According to r2SCAN, Tl2VCl5Br (I4mm) has a lattice constant a of 6.883 Å, a lattice constant c of 10.09 Å, a density of 4.983 g/cm³ and a mean distance to the nearest neighbour of 2.580 Å.
According to r2SCAN, MgCu2SiSe4 (Pmn21) (+4.5% biaxial strain in the (010) plane) has a lattice constant a of 8.307 Å, a lattice constant b of 6.529 Å, a lattice constant c of 6.807 Å, a density of 4.457 g/cm³, a mean distance to the nearest neighbour of 2.387 Å and a shortest distance from Si to its first shell of neighbours of 2.295 Å. Measurements on MgCu2SiSe4 (Pmn21) find a = 7.953, b = 6.797, c = 6.507 Å (single crystal, 293 K, single-crystal X-ray diffraction, on the paper's own axes). Measurements on unstrained MgCu2SiSe4 (orthorhombic, Pmn21) find a density of 4.676 g/cm³ (single crystal, calculated from X-ray cell).